Compound  Space group  Case  experimental value  Functional  Remark  Result
SnGeSi₂O₈  No. 6  under biaxial strain of +1% in the (010) plane  -  DFT-PBE  -  mean atomic volume 10 Å3/atom
LuTaO4  P-4m2  at 2.5 GPa  LuTaO4 (P2/c) at ambient pressure: volume = 11.92 Å³/atom (diffraction)  AM05  -  mean atomic volume 11 Å3/atom
NbHf₂TiO₈  No. 35  -  -  hybrid DFT (HSE06)  -  largest atomic spin magnetic moment 0.805 Bohr magnetons
Cd₄TeSe₃  No. 215  -  -  hybrid DFT (HSE06)  -  computed band-gap energy 1.5 eV
Cd₃Pb₂S₄Se  No. 44  under biaxial strain of +0.75% in the (001) plane  -  DFT-PBEsol  doubtful  average electron effective mass 1.14 mₑ
HfZr₂O₆  No. 164  -  -  hybrid DFT (HSE06)  -  computed band-gap energy 5.0 eV
Ga₁₆Ni₇Hf₆  No. 225  -  -  DFT-PBE  -  formation energy -0.5 eV per atom
SnGeSeTe  -  2D form  -  PW91  -  computed lowest direct bandgap 0.986 eV
GeSi₆C₇  No. 160  -  -  PET-OMAD-S (machine-learned potential)  -  mean atomic volume 11 Å3/atom
MoSe₂ (molybdenum(IV) selenide)  -  2D form, under an in-plane biaxial strain of +2.25%  -  DFT-PBEsol  -  average electron effective mass 0.46 mₑ
InB2Sb3  P-6m2  -  -  PBE+D3(BJ)  -  mean atomic volume 22 Å3/atom
Sn₂CuAu  No. 58  -  -  DFT-PBE  -  mean atomic volume 22 Å3/atom
NbZr₂HfO₈  No. 25  uniaxial [100] strain of +1.5%  -  PET-MAD-S 1.6 (machine-learned potential)  -  strain-induced change in total energy 2.089 meV per atom; axial stress under uniaxial loading (tensile positive) 3.966 GPa
CoNi3Si4  Pm  at 12 GPa  -  GFN1-xTB (tight binding)  -  mean atomic volume 12 Å3/atom
Li₅NaAs₂  No. 156  -  -  DFT-PBEsol  -  C33 62.24 GPa; C44 18.88 GPa; Poisson's ratio (Voigt–Reuss–Hill average) 0.200; polycrystalline longitudinal sound velocity 5.167 km/s; aggregate shear-wave velocity VS 3.165 km/s; Debye temperature from elastic wave velocities 400.9 K
AlIn₄P₃As₂  No. 160  under biaxial strain of -0.8% in the (0001) plane  -  DFT-PBE  -  strain perpendicular to the (0001) plane 0.435 %
MoCoSr₂O₆  No. 225  at p = 2 GPa  -  DFT-PBE  -  computed band-gap energy 0.0 eV
Ca4PBiO  I4mm  -0.5% biaxial strain in the (100) plane  -  PET-MAD-S 1.6 (machine-learned potential)  without LO-TO splitting  highest Γ-point phonon frequency 397 1/cm
LiNbSe3  R-3c  at 2 GPa  -  DFT (r2SCAN)  -  N(E) within ~0.2 eV of EF 0.129 states/eV per atom
Al₂GaScN₄  No. 111  -  -  DFT-PBE  -  direction-averaged hole mass mh (harmonic mean) 2.611 mₑ
VTiSi₄  No. 38  -  -  DFT (LDA)  -  mean atomic volume 13 Å3/atom
MoWTaTi  No. 35  under biaxial strain of +1.6% in the (010) plane  -  WC  -  mean atomic volume 16 Å3/atom
ZnHgCdTe₃  No. 44  -  -  DFT (LDA)  -  computed lowest direct bandgap 0.223 eV
Ni₂Pd₃Co  No. 12  -  -  DFT-PBEsol  -  N(E) within ~0.2 eV of EF 1.257 states/eV per atom; spin polarisation near the Fermi level -75.31 %; largest atomic spin magnetic moment 1.917 Bohr magnetons